DFT results

orthorhombic Ag2MgSe4Te (space group Imma), under biaxial strain of +1% in the (010) plane
functional: DFT (r2SCAN)
strain energy per atom: 1.132 meV per atom
mean in-plane normal stress in the tension-positive convention: 0.805 GPa

W5Se8 (space group C2/m), on the lattice of W5Te8
functional: DFT (r2SCAN)
⟨dNN⟩: 2.535 angstrom
mean radius of the first coordination shell around the selenium site: 2.720 angstrom

tetragonal MnPb2 (space group I4/mcm)
functional: hybrid DFT (HSE06)
remark: not the ground state
DOS within ~0.4 eV of EF: 0.442 states/eV per atom
spin polarization near the Fermi level: -20.17 %
largest atomic spin magnetic moment: 4.244 μ_B

tetragonal MoTa5W4 (space group P4/mmm), uniaxially strained by +1.5% along [110]
functional: DFT (r2SCAN)
cell volume per atom: 16.8 Å^3/atom

tetragonal Ge2O6Sn3Zn (space group P4mm), pressure: 1 GPa
functional: EV93
calculated electronic band gap: 0.70 eV

orthorhombic CrTaW5 (space group Fmm2)
functional: MACE-MPA-0 (machine-learned potential)
bulk modulus K: 338 GPa

monoclinic CdCs4H2Sb2Zn (space group Pm), uniaxially strained by -1% along [001]
functional: DFT-PBEsol
effective mass of electrons: 0.37 m₀

monoclinic antimony trisulfide (space group P21/m)
functional: rev-vdW-DF2
formation energy: -0.34 eV atom⁻¹
experiment: Sb2S3 (amorphous, orange): formation enthalpy -0.3053 eV/atom (298 K)

triclinic C9H5N (space group P-1), pressure: 1.5 GPa
functional: optB88-vdW
calculated minimum direct band gap: 2.844 eV

triclinic AtCl2I (space group P-1), pressure: 1 GPa
functional: r2SCAN+D3(BJ)
cell volume per atom: 32.9 Å^3/atom

fluorite calcium fluoride, uniaxially strained by -1% along [111]
functional: DD-r2SCANH
calculated minimum direct band gap: 12.99 eV
experiment: unstrained CaF2 (fluorite, Fm-3m): smallest direct gap 11.7 eV (single crystal, Γ15-Γ1 interband transition, above exciton peak, reflection spectra)

rhombohedral In2Ni3Se2 (space group R-3m)
functional: DFT-PBEsol
a: 5.349 angstrom
c-axis length: 14.08 angstrom
mass per unit volume: 8.047 g/cm³
⟨dNN⟩: 2.405 angstrom
minimum first-shell distance around Ni: 2.270 angstrom
longest Ni–neighbour distance in the first coordination sphere: 2.270 angstrom
experiment: a = 5.414, c = 14.202 Å (293 K, X-ray diffraction)